Computed values

With GGA-PBEsol, we obtain for Sn substituting for In (Sn_In) in LiTl2InF6 (space group Fm-3m) (sublattice concentration 1/4) a M_tot per cell of 1 μ_B and a largest local spin magnetic moment μ_spin of 0.169 μ_B.
With PET-OMAD-S (machine-learned potential), we obtain for the neutral N vacancy (V_N) (site 2 of 5) in Al6N5P (space group P3m1) (pure-element reservoirs, 36-atom supercell) an energy of formation of 5.3 eV.
Calculations on a (110)-oriented surface of Fe2CoPd (space group P4/mmm) (5.8 Å thick layer) with GGA-PBE yield a DOS near EF (about ±0.2 eV) of 0.701 states/eV per atom, a spin polarization around the Fermi energy of -60.47 % and a largest local spin magnetic moment μ_spin of 3.007 μ_B.
Calculations on the (10-10) surface of KAlMo2O8 (space group P-3m1) (4.9 Å film) with GGA-PBE yield a VBM depth below vacuum of 6.3 eV.
Calculations on Si6Sn3Ge2C (space group P3) with PW91 (remark: doubtful: it includes the strain energy of another functional's geometry) yield a mixing enthalpy with respect to P31m Si2SnGe and P31m Si2SnC of 29.72 meV/atom.
Calculations on Br substituting for S (Br_S) (site 4 of 4) in TaWS4 (space group P-3m1) (sublattice concentration 1/24) with vdW-DF-C09 yield a DOS near EF (about ±0.4 eV) of 0.309 states/eV per atom.
With RPBE, we obtain for ZnTe (space group F-43m) a computed electronic band gap of 1.1 eV. As measured, it has a band gap of 2.39 eV (2 K).
With LDA, we obtain for Sn4S6TeSe (space group R3m) a formation enthalpy of -0.4 eV per atom.
With PBE+D3(BJ), we obtain for a (110)-oriented surface of Li2ZnGe (space group F-43m) (10.8 Å thick layer) a work function φ of 3.3 eV.
With r²SCAN+rVV10, we obtain for TaNbSSe3 (space group P3m1) (remark: doubtful) a DOS near EF (about ±0.4 eV) of 0.642 states/eV per atom.
With SCAN, we obtain for Br substituting for S (Br_S) (6-fold site) in CuCrS2 (space group R3m) (sublattice concentration 1/14) a M_tot per cell of 21.98 μ_B and a largest local spin magnetic moment μ_spin of 3.115 μ_B.
With GGA-PBEsol, we obtain for a (110) film of FeRh (about 10 Å thick, with Al for the outermost Fe) a DOS near EF (about ±0.2 eV) of 0.779 states/eV per atom, a spin polarization around the Fermi energy of -48.25 % and a largest local spin magnetic moment μ_spin of 3.146 μ_B.
With GGA-PBEsol, we obtain for the (100) surface of MoGaAs (space group I4mm) (8.2 Å film) a work function φ of 4.5 eV.
Calculations on GaTaO4 (space group Cmc21) with SevenNet-0 (machine-learned potential) yield a formation enthalpy of -2.3 eV per atom.
With HSE06@PBE, we obtain for ordered GeS0.5Se0.5 (space group P21/m) a computed electronic band gap of 1.6 eV. Experiment gives GeS0.5Se0.5 (alloy, Pnma) a band gap of 1.28 eV (optical absorption).
With rSCAN, we obtain for MoSeTe (space group P63mc) a computed electronic band gap of 0.6 eV.